Calculated properties

Hf2PbC [P63/mmc] / DFT (PBEsol) / computed E_gap 0.0 eV
YGa6 [P4/nbm] / HISS / computed E_gap 0.0 eV
WSi₂O₆ (001) surface [C2/c], 4.8 Å thin film / hybrid DFT (HSE06) / computed E_gap 0.9 eV
intermetallic Nb₅W₄ (100) surface [I4/mmm], 9.7 Å thin film / DFT (r2SCAN) / computed E_gap 0.0 eV
β-TaNO (100) surface [P2₁/c], 9.8 Å thin film / HSEsol / computed E_gap 2.7 eV; vs measured: bulk TaNO (P21/c): band gap 2.4 eV (powder, diffuse reflectance)
intermetallic Sr₂PtIn₆ (101̄0) surface [P3̄m1], 5.7 Å thin film / hybrid DFT (HSE06) / computed E_gap 0.0 eV
AgCu2Al4 [I4mm] / WC / computed E_gap 0.0 eV
Mg₄Ir₂GeSi (112̄0) surface [P6̄m2], 6.3 Å thin film / hybrid DFT (HSE06) / computed E_gap 0.0 eV